r2SCAN+U predicts that AsCeMnO5 (C2/c) has a volume of 17.0 Å³/atom.

r²SCAN predicts that B11Li6O22Rb5 (C2) has a volume of 12.4 Å³/atom. Experiment gives it a volume of 12.34 Å³/atom (153 K, diffraction).

r2SCAN+rVV10 gives PrScTe4Tl2 (P2/m) a volume of 33.8 Å³/atom.

r²SCAN gives Ge3LaPd (I4mm) a volume of 20.3 Å³/atom.

r²SCAN predicts that B3H12N2Rb (P21/c) has a volume of 9.4 Å³/atom. Experiment gives it a volume of 9.68 Å³/atom (298 K, diffraction).

r²SCAN gives AlPd5Sn (P4/mmm) a volume of 16.5 Å³/atom.

r²SCAN gives Au4CaSrZn2 (R-3m) a volume of 22.3 Å³/atom.

r²SCAN gives Mn2Si (I4/mmm) a volume of 12.0 Å³/atom.